We ran revPBE on the (11-20) surface of PdInSn (P3m1) (6.8 Å film) (remark: doubtful) and found that its density of states N(E) averaged over approximately E_F ± 0.2 eV is 0.478 states/eV per atom.

When the Zn_{In} defect in copper indium selenide (P-4m2) (site fraction 1/8) is calculated with WC (remark: doubtful: it includes the strain energy of another functional's geometry), the substitution energy is 0.1 eV.

When Ge2 O6 Ti1 (C222) is calculated with rigid-ion Morse (force field), the frequency of the highest optical mode at Γ in the computed cell is 1038 1/cm.

When a neutral Si vacancy (4-fold site) in OsSi (R3) (under +1% of biaxial strain in the (111) plane, 32-atom cell, Si-rich) is calculated with revTPSS (remark: doubtful: it includes the strain energy of another functional's geometry), the defect formation enthalpy ΔH_f is 3.3 eV.

We ran GGA-PBEsol on NiB (Cmcm) and found that its a is 2.891 Å, its unit-cell parameter b is 7.312 Å, its unit-cell parameter c is 2.969 Å, its crystallographic density D_x is 7.356 g/cc, its ⟨d_NN⟩ is 1.936 Å and its shortest interatomic distance is 1.788 Å. In the lab, it shows a = 2.93 Å (oC8, on the paper's own axes) and a density of 7.13 g/cm³ (CrB type).

When As2 Cr1 Cs1 Te7 (C2) is calculated with MACE-MPA-0 (machine-learned potential), the frequency of the highest optical mode at Γ in the computed cell is 222.9 1/cm.

When a neutral Ca-on-Mg antisite in CaMgO4 (P21/c) (24-atom cell, from the pure elements) is calculated with GGA-PBEsol, the defect formation enthalpy ΔH_f is -0.4 eV.

When the (100) surface of ScTaB2 (Pmn21) (9.4 Å film) is calculated with GGA-PBEsol, the ⟨d_NN⟩ is 2.070 Å, the slab thickness between the outermost nuclei is 8.267 Å and the shortest interatomic distance is 1.736 Å.

We ran RPBE on HfTiO4 (C2/m) and found that its ΔE_f is -3.2 eV atom⁻¹. Experiment gives HfTiO4 (orthorhombic alpha-PbO2 type, disordered, Pbcn) a formation enthalpy of -2034 kJ/mol, or -3.513 eV/atom (powder, 298 K, oxide-melt solution calorimetry with tabulated oxide enthalpies).

We ran BLYP on the (100) face of rutile-type tungsten(IV) oxide (slab thickness = 5.0 Å) (remark: doubtful: it includes the strain energy of another functional's geometry) and found that its surface energy σ is 1.6 J m⁻².

When a neutral Sn-on-Ge antisite (site 3 of 9) in SnGe9 (R3m) (30-atom cell) is calculated with GGA-PBE, the density of states N(E) averaged over approximately E_F ± 0.4 eV is 0.055 states/eV per atom.

We ran GGA-PBE on a neutral Sn vacancy (next to 4 Sn) in GeSn7 (P-43m) (32-atom cell) and found that its density of states N(E) averaged over approximately E_F ± 0.4 eV is 0.330 states/eV per atom.

We ran HSEsol on a sheet of MoSeTe (P63mc) (2 layers) and found that its calculated E_g (direct) is 1.190 eV.

When the Vac_{As}× defect in ordered In₀.₂₅Ga₀.₇₅As (P-43m) (relative to the pure elements, supercell of 32 atoms) is calculated with PET-OMat-S (machine-learned potential), the defect formation enthalpy ΔH_f is 2.4 eV.

We ran GGA-PBE on the (100) face of rutile (titanium(IV) oxide) (slab thickness = 6.9 Å) and found that its electron affinity (EA) is 5.7 eV. In the lab, TiO2 (rutile, P42/mnm) shows an electron affinity of 3.9 eV (approximate).

We ran MACE-MPA-0 (machine-learned potential) on the Vac_{O}× defect (site 3 of 4) in Ge2 O8 Si1 Sn1 (Imm2) (relative to the pure elements, supercell of 36 atoms) and found that its defect formation enthalpy ΔH_f is 4.3 eV.